First-principles data

Task: estimate the r2SCAN+U result for orthorhombic MgFe2O(PO4)2 (space group Pnma, #62).
Answer: formation energy per atom -2.33 eV atom⁻¹

Q: What does r²SCAN give for the (112) surface of Ta3W (space group Immm)?
A: The vacuum work function is 4.83 eV.

Q: What does r²SCAN give for cubic V4Mo3Al (space group Im-3m, #229)?
A: The RMS Fermi velocity v_F,rms is 5.65 10⁵ m/s, the plasma frequency along the a axis is 4.51 eV, the intraband plasma frequency for b-axis polarisation is 4.51 eV and the plasma frequency for light polarized along c is 4.51 eV.

Task: estimate the r²SCAN result for monoclinic CaSnGeO5 (space group C2/c, #15).
Answer: formation energy per atom -2.30 eV atom⁻¹

Task: estimate the r2SCAN+rVV10, without spin-orbit coupling, averaged at 300 K, over all directions result for tetragonal SrZnSe2 (space group P-4m2, #115).
Answer: average hole effective mass 1.47 m0

Task: estimate the HSE06 with spin-orbit coupling where it matters, at 300 K result for orthorhombic Ca3CdO4 (space group Cmmm, #65).
Answer: electron density-of-states effective mass (HSE06) 0.36 m0

Task: estimate the r²SCAN result for a (310) slab of orthorhombic Hf3CN2 (space group Immm, #71).
Answer: γ_surf 3.08 J m-2

Q: What does HSE give for tetragonal Cu4TiTe4 (space group I-42m, #121)?
A: The computed direct gap E_g^dir is 1.84 eV.

Q: What does HSE06+D3 give for trigonal HgSb4Te7 (space group P-3m1, #164)?
A: The formation energy per atom is -0.12 eV atom⁻¹.

Task: estimate the r2SCAN+U result for monoclinic CaLaCrVO6 (space group Pc, #7).
Answer: incompressibility 190 GPa

When GeAs2 (Pbam) is measured, the band gap is 1.06 eV.
Task: estimate the HSE result for GeAs2 (space group Pbam).
Answer: computed direct gap E_g^dir 1.36 eV

Q: What does r2SCAN+rVV10 give for a (001) slab of orthorhombic SrSnS3 (space group Pnma, #62)?
A: The ionization energy is 6.60 eV.

Task: estimate the r²SCAN result for an interstitial boron atom in CaAl2O4-II.
Answer: binding energy E_b of one inserted B atom -4.47 eV

Q: What does r²SCAN give for Hf2Ti3Ga4 (space group P21/c)?
A: The formation energy per atom is -0.56 eV atom⁻¹.

Task: estimate the HSE result for scheelite-type BaWO4.
Answer: computed direct gap E_g^dir 6.35 eV and computed energy gap including spin-orbit interaction 6.25 eV

Q: What does GGA-PBEsol give for pyrochlore Cd2Ir2O7?
A: The incompressibility is 188 GPa.

Task: estimate the r²SCAN result for a neutral vacancy on the strontium sublattice in orthorhombic Sr3Ag4Si4 (space group Immm, #71).
Answer: change in net magnetic moment per vacancy 0.00 Bohr magnetons

Task: estimate the a hybrid's calculation of manganese's light (HSE06 ΔSCF on r2SCAN+U's structure, scaled to measurement) result for monoclinic CaNbO4 (space group P2_1/c, #14).
Answer: emission energy E_em of Mn²⁺ 1.53 eV

Q: What does r2SCAN+rVV10 give for Li4GeS4 (space group Pnma)?
A: The modulus of elasticity in shear is 18 GPa and the Young's modulus (Y) is 46 GPa.

Q: What does r²SCAN give for a (110) slab of orthorhombic HfMnSi2 (space group Pbam, #55)?
A: The vacuum work function is 3.97 eV.

Q: What does r²SCAN give for Bi7CoGa16S32 (space group I4)?
A: The formation energy per atom is -0.69 eV atom⁻¹.

Q: What does r2SCAN+rVV10 give for monoclinic CoGe3S8F48 (space group C2/m, #12)?
A: The ρ is 2.87 g/cm^3, the energy relative to the most stable decomposition products is 54 meV per atom and the cohesive energy (E_coh) is 3.43 eV atom⁻¹.

Q: What does r²SCAN give for trigonal Hf20Ag3ZnSn12 (space group P-31m, #162)?
A: The atomic volume is 20.9 Å³/atom.

Task: estimate the r²SCAN result for IrSi29N40 (space group P1).
Answer: ρ 3.55 g/cm^3, energy relative to the most stable decomposition products 69 meV per atom and cohesive energy (E_coh) 5.94 eV atom⁻¹

Q: What does r²SCAN give for rhombohedral Zr2PSe2 (space group R-3m, #166)?
A: The incompressibility is 38 GPa.

Q: What does HSE give for Sr2TmTaO6 (space group P21/c) (remark: 4f levels left out)?
A: The computed bandgap is 5.51 eV.

Task: estimate the r2SCAN, against HSE06's band edges result for thallium at a substitutional site in Si-I.
Answer: acceptor level above the VBM 0.29 eV and ionisation energy of the defect's deepest level with respect to the closer band edge 0.29 eV

Task: estimate the r²SCAN result for the (103) surface of LaMn2Si2 (space group I4/mmm).
Answer: vacuum work function 3.55 eV

Task: estimate the r²SCAN result for a (0001) slab of rhombohedral Bi3InS6 (space group R3m, #160).
Answer: γ_surf 0.03 J m-2

Q: What does r2SCAN+rVV10 give for MgHgZn2Se4 (space group I-42m)?
A: The ρ is 5.62 g/cm^3, the energy relative to the most stable decomposition products is 28 meV per atom and the cohesive energy (E_coh) is 2.90 eV atom⁻¹.

Task: estimate the HSE result for rhombohedral ErBi3O6 (space group R-3, #148) (remark: with spin-orbit coupling).
Answer: energy relative to the most stable decomposition products 73 meV per atom

Q: What does r²SCAN give for tetragonal Sr5Tl3 (space group I4/mcm, #140)?
A: The incompressibility is 23 GPa.